Calculated properties

Task: estimate the r2SCAN+rVV10 result for orthorhombic KTb2CuS4 in Cmcm, no. 63.
Answer: formation enthalpy -1.95 eV atom⁻¹

Q: What does HSE give for SrLa2Al2O7 in Cmcm?
A: The computed smallest valence-to-conduction band separation at the same k-point is 4.70 eV and the computed electronic band gap Eg with SOC included is 4.70 eV.

Q: What does r²SCAN give for LaFeGe3 in I4mm?
A: The magnetic moment per atom is 0.24 μ_B/atom.

Q: What does an optimally tuned hybrid (PBE-based, with a spin-orbit correction) give for rhombohedral Si19Te8 in R3c, no. 161?
A: The min. direct gap minus Eg (optimally tuned hybrid DFT) is 0.00 eV.

Q: What does HSE give for α-strontium aluminate?
A: The computed smallest valence-to-conduction band separation at the same k-point is 6.02 eV, the computed electronic band gap Eg with SOC included is 5.92 eV, the density is 3.55 g/cc and the energy above the lowest-energy combination of other phases is -11 meV atom⁻¹.
Experiment gives it an optical gap of 6.5 eV (onset of fundamental absorption in VUV spectra).

Task: estimate the r²SCAN result for GdSn2 in Cmcm.
Answer: computed electronic band gap 0.00 eV

Q: What does r²SCAN give for monoclinic LiPdAu2O4 in P2/m, no. 10 (no spin)?
A: The formation enthalpy is -0.62 eV atom⁻¹.

Task: estimate the HSE result for tetragonal Ag3AuGa20S32 in I-42m, no. 121.
Answer: computed electronic band gap 2.20 eV